Calculated properties

Within PBEsol, tetragonal AgAuO [#123] (at p = 2.5 GPa) (remark: without LO-TO splitting) is found to have a highest phonon wavenumber at q = 0 (without LO–TO splitting) of 470 cm^-1.

Within MACE-MPA-0+D3(BJ) (machine-learned potential), monoclinic LiBiCl4 [#12] (remark: without LO-TO splitting) is found to have a highest phonon wavenumber at q = 0 (without LO–TO splitting) of 282 cm^-1.

Within PET-OMAD-S (machine-learned potential), tetragonal SrZrB4C4 [#83] (remark: without LO-TO splitting) is found to have a highest phonon wavenumber at q = 0 (without LO–TO splitting) of 1342 cm^-1.

tetragonal ordered Hf0.25Ti0.75O2 [#111] was studied in PBEsol (remark: without LO-TO splitting), where its highest phonon wavenumber at q = 0 (without LO–TO splitting) equals 777 cm^-1.

CdI2-type SnSe2 (+1.5% strain along [1-100], no Poisson relaxation) was studied in MACE-MPA-0+D3(BJ) (machine-learned potential) (remark: without LO-TO splitting), where its highest phonon wavenumber at q = 0 (without LO–TO splitting) equals 210 cm^-1.

Within BLYP, tetragonal Sr2BiTaO6 [#123] (remark: without LO-TO splitting) is found to have a highest phonon wavenumber at q = 0 (without LO–TO splitting) of 744 cm^-1.

rhombohedral Hg5S2Se2Te [#160] was studied in Stillinger-Weber (force field) (remark: without LO-TO splitting), where its highest phonon wavenumber at q = 0 (without LO–TO splitting) equals 336 cm^-1.

monoclinic Hf2TiIrSi4 [#6] was studied in PET-OMAD-S (machine-learned potential) (remark: without LO-TO splitting), where its highest phonon wavenumber at q = 0 (without LO–TO splitting) equals 436 cm^-1.

Within PBE, B20 CoSi [P213] (remark: without LO-TO splitting) is found to have a highest phonon wavenumber at q = 0 (without LO–TO splitting) of 425 cm^-1. When it is measured, the highest zone-centre phonon is 420 cm⁻¹ (single crystal, infrared reflectivity).

Pb6SnS7 [R-3] was studied in PBE (remark: without LO-TO splitting), where its highest phonon wavenumber at q = 0 (without LO–TO splitting) equals 206 cm^-1.

orthorhombic SnGe2Se2Te [#71] was studied in MACE-MPA-0 (machine-learned potential) (remark: without LO-TO splitting), where its highest phonon wavenumber at q = 0 (without LO–TO splitting) equals 148 cm^-1.

B2 RuTi was studied in PBEsol (remark: without LO-TO splitting), where its highest phonon wavenumber at q = 0 (without LO–TO splitting) equals 231 cm^-1.

Within PET-OMAD-S (machine-learned potential), tetragonal ordered Cd0.5Hg0.5Se [#115] (with the lattice vectors of ZnHgSe2) (remark: without LO-TO splitting) is found to have a highest phonon wavenumber at q = 0 (without LO–TO splitting) of 222 cm^-1.

Within rev-vdW-DF2, 2H-WSe2 (remark: without LO-TO splitting) is found to have a highest phonon wavenumber at q = 0 (without LO–TO splitting) of 300 cm^-1. Experimentally, it has a highest zone-centre phonon of 310 cm⁻¹ (resonant Raman scattering).

rock salt SrO [#225] was studied in PBE (remark: without LO-TO splitting), where its highest phonon wavenumber at q = 0 (without LO–TO splitting) equals 191 cm^-1. Measurements on it find a highest zone-centre phonon of 227 cm⁻¹ (infrared dielectric response).

Within SevenNet-l3i5 (machine-learned potential), cubic Si3C5 [#215] (under biaxial strain of -1.5% in the (001) plane) (remark: without LO-TO splitting) is found to have a highest phonon wavenumber at q = 0 (without LO–TO splitting) of 863 cm^-1.

hexagonal ordered Ge1.5Sn1.5N4 [#174] was studied in PBE (remark: without LO-TO splitting), where its highest phonon wavenumber at q = 0 (without LO–TO splitting) equals 818 cm^-1.

Sr2Sc2CAs2 [P-6m2] was studied in SevenNet-l3i5 (machine-learned potential) (remark: without LO-TO splitting), where its highest phonon wavenumber at q = 0 (without LO–TO splitting) equals 461 cm^-1.

trigonal Hg3S2Se [#164] was studied in PBEsol (remark: without LO-TO splitting), where its highest phonon wavenumber at q = 0 (without LO–TO splitting) equals 211 cm^-1.

ZnGa2PbO6 [P-6m2] was studied in SevenNet-l3i5 (machine-learned potential) (remark: without LO-TO splitting), where its highest phonon wavenumber at q = 0 (without LO–TO splitting) equals 664 cm^-1.

monoclinic AuCu3Sn4 [#12] was studied in PET-MAD-S 1.6 (machine-learned potential) (remark: without LO-TO splitting), where its highest phonon wavenumber at q = 0 (without LO–TO splitting) equals 221 cm^-1.

Within PBEsol, Hf2Si3C5 [P3m1] (+2% biaxial strain in the (11-20) plane) (remark: without LO-TO splitting) is found to have a highest phonon wavenumber at q = 0 (without LO–TO splitting) of 836 cm^-1.

Cs2PdAs2 [Cmcm] was studied in PBEsol (remark: without LO-TO splitting), where its highest phonon wavenumber at q = 0 (without LO–TO splitting) equals 283 cm^-1.

Within GFN1-xTB (tight binding), trigonal Ga3Al3PAs5 [#156] (remark: without LO-TO splitting) is found to have a highest phonon wavenumber at q = 0 (without LO–TO splitting) of 404 cm^-1.

Within PBE, rhombohedral ordered Mg0.75Zn0.25O [#166] (under uniaxial strain of -1% in the [11-20] direction) (remark: without LO-TO splitting) is found to have a highest phonon wavenumber at q = 0 (without LO–TO splitting) of 634 cm^-1.

Within rigid-ion Morse (force field), wurtzite MgO [#186] (under biaxial strain of +3% in the (11-20) plane) (remark: without LO-TO splitting) is found to have a highest phonon wavenumber at q = 0 (without LO–TO splitting) of 599 cm^-1. As measured, unstrained MgO (rocksalt, Fm-3m) has a highest zone-centre phonon of 401 cm⁻¹ (powder, IR absorption).

Within SevenNet-l3i5+D3(BJ) (machine-learned potential), CaHBr [P4/nmm] (+1% biaxial strain in the (001) plane) (remark: without LO-TO splitting) is found to have a highest phonon wavenumber at q = 0 (without LO–TO splitting) of 1162 cm^-1.

Within PBEsol, tetragonal Sr2ZnN2 [#139] (under biaxial strain of +2% in the (001) plane) (remark: without LO-TO splitting) is found to have a highest phonon wavenumber at q = 0 (without LO–TO splitting) of 671 cm^-1.

monoclinic ZnGa2Se2Te2 [#5] was studied in SevenNet-l3i5 (machine-learned potential) (remark: without LO-TO splitting), where its highest phonon wavenumber at q = 0 (without LO–TO splitting) equals 217 cm^-1.

Within r2SCAN, a two-dimensional (2D) nanosheet of WS2 (remark: without LO-TO splitting) is found to have a highest phonon wavenumber at q = 0 (without LO–TO splitting) of 436 cm^-1.

Within PBE, tetragonal ordered W0.5Mo0.5O3 [#99] (under uniaxial strain of +1.6% in the [100] direction) (remark: without LO-TO splitting) is found to have a highest phonon wavenumber at q = 0 (without LO–TO splitting) of 972 cm^-1.

hexagonal La4NiOS6 [#186] was studied in PBE (remark: without LO-TO splitting), where its highest phonon wavenumber at q = 0 (without LO–TO splitting) equals 361 cm^-1.